Computed values

PtSiGe (P4$_{2}$/mmc, tetragonal) by TM (remark: doubtful: it includes the strain energy of another functional's geometry) → relative energy vs. P4/nmm ordering 39.32 meV atom⁻¹
Cs$_{2}$H$_{2}$Te (C2/c, monoclinic), (010) plane strained biaxially by +2%, remaining dimensions unchanged by DFT-HSE06 → average nearest-neighbor distance 2.560 Å, minimum first-shell distance around Cs 3.703 Å, first-shell Cs bond distance (max.) 4.671 Å
Ti2ZnO (Cmcm) by DFT-PBEsol → electronic density of states near the Fermi level (within about 0.2 eV) 0.718 states/eV per atom
AlNi$_{2}$PtSc$_{4}$ (R$\bar{3}$m, rhombohedral), -0.5% (0001) biaxial strain by DFT-PBEsol → electronic density of states near the Fermi level (within about 0.2 eV) 0.697 states/eV per atom, E$_{strain}$ 0.511 meV atom⁻¹, half-trace of the in-plane stress tensor (compression negative) -0.979 GPa
Cr$_{5}$Ta$_{4}$Ti (P4/mmm, tetragonal) by DFT-PBEsol → compression modulus 222 GPa
InNi$_{6}$Mn (P4/mmm, tetragonal) by AM05+SOC → magnetic moment per atom 0.63 Bohr magnetons per atom
NaSeO$_{4}$ (P$\bar{1}$, triclinic) by r2SCAN+rVV10 → electron effective mass m* 0.98 m0
Cu$_{6}$Ag$_{6}$RuCo$_{3}$ (Pm, monoclinic), uniaxial strain ε = -0.5% along [100] by HISS → calculated energy band gap 0.00 eV
cubic double perovskite NbAlSr$_{2}$O$_{6}$, uniaxial strain ε = +3.6% along [111] by PET-OMAD-S (machine-learned potential) → mean atomic volume 11.9 Å3/atom
Pb$_{4}$Au$_{3}$SrBaAs (Pmm2, orthorhombic) by SevenNet-0 (machine-learned potential) (remark: without LO-TO splitting) → top zone-centre optical mode 110 1/cm
AgGaTe2 (I-42d), +1% uniaxial strain along [110], other dimensions held by DFT-PBEsol (remark: doubtful: the gap is so narrow that the bands may be inverted) → electron effective mass m* 0.03 m0
SbAs3S4Te2 (Cm), on the lattice of SbGa3S4Te2 by DFT-PBEsol → electron effective mass m* 0.57 m0
orthorhombic SnTi$_{3}$, P = 4 GPa by DFT-r2SCAN → first-shell Sn bond distance (max.) 3.023 Å, volume strain ε$_{V}$ -2.968 %
Ga$_{4}$CoMn$_{3}$ (P4/mmm, tetragonal), +1% (110) biaxial strain by PET-OMat-S (machine-learned potential) → E$_{strain}$ 1.381 meV atom⁻¹, half-trace of the in-plane stress tensor (compression negative) 1.665 GPa
Sn$_{2}$In$_{4}$Ag$_{2}$Au$_{3}$Cu (C2, monoclinic) by DFT-r2SCAN → crystallographic density D$_{x}$ 9.681 g cm⁻³, average nearest-neighbor distance 2.727 Å
Cd$_{2}$AgPt$_{3}$ (P4/mmm, tetragonal) by DFT-r2SCAN → mean atomic volume 16.8 Å3/atom
YAu (Cmcm) by r2SCAN+SOC → mean atomic volume 23.6 Å3/atom; vs expt.: YAu (Pm-3m): volume 22.54 Å³/atom (diffraction)
Co$_{7}$Ni$_{3}$ (C2/m, monoclinic), constrained to the Ni$_{3}$Cu$_{7}$ lattice by SOGGA11 → magnetic moment per atom 1.34 Bohr magnetons per atom
C15 Ni$_{2}$Pu by v2-sregTM → electronic density of states near the Fermi level (within about 0.2 eV) 1.753 states/eV per atom, spin polarization near the Fermi level 72.34 %, largest on-site spin moment 4.982 Bohr magnetons
Ru3Ir2Co2 (R-3m) by DFT-r2SCAN → electronic density of states near the Fermi level (within about 0.2 eV) 1.066 states/eV per atom, spin polarization near the Fermi level -18.67 %, largest on-site spin moment 1.863 Bohr magnetons
MoTaN (P4/nmm, tetragonal), P = 6 GPa by BEEF-vdW → electronic density of states near the Fermi level (within about 0.2 eV) 0.268 states/eV per atom
TlSrF3 (Pm-3m) by MS1 → E$_{form}$ -2.91 eV per atom
AlB$_{2}$P$_{3}$ (P6$_{3}$mc, hexagonal) by DFT-r2SCAN → unit cell dimension a 3.387 Å, unit cell dimension c 17.37 Å, crystallographic density D$_{x}$ 2.724 g cm⁻³, average nearest-neighbor distance 2.038 Å
Xe (Im$\bar{3}$m, cubic) by r2SCAN+D3(BJ) → energy relative to hcp 7.92 meV atom⁻¹
Ti10TaNb (C2/m), +3.6% biaxial strain in the (001) plane by HSE12s → calculated energy band gap 0.00 eV
Nb4Ni3 (P6/mmm) by DFT-PBEsol → calculated energy band gap 0.00 eV
Al$_{6}$S$_{2}$OSe$_{6}$ (Imm2, orthorhombic) by DFT (LDA) (remark: doubtful: it includes the strain energy of another functional's geometry) → E$_{form}$ -1.14 eV per atom
IrNb$_{5}$ (C2/m, monoclinic) by PET-MAD-S 1.6 (machine-learned potential) → E$_{form}$ -0.23 eV per atom
Sn$_{2}$FeSrGe (I4mm, tetragonal) by PET-OMat-S (machine-learned potential) → elastic modulus C$_{44}$ 20.84 GPa, isotropic Poisson ratio (VRH) 0.296, speed of sound (longitudinal, polycrystalline) 3.836 km/s, isotropic aggregate V$_{S}$ 2.064 km/s, Debye temperature (elastic) 239.2 K
AgNCO (P2$_{1}$/m, monoclinic), P = 4.5 GPa by rev-vdW-DF2 (remark: doubtful) → electron effective mass m* 1.53 m0
ZnBe$_{2}$PbSe$_{4}$ (Pm, monoclinic) by SevenNet-l3i5 (machine-learned potential) (remark: without LO-TO splitting) → top zone-centre optical mode 431 1/cm
CuNbO3 (C2/m), +0.5% uniaxial strain along [001] by PET-MAD-S 1.6 (machine-learned potential) → E$_{strain}$ 0.083 meV atom⁻¹, uniaxial stress (tension positive) 0.373 GPa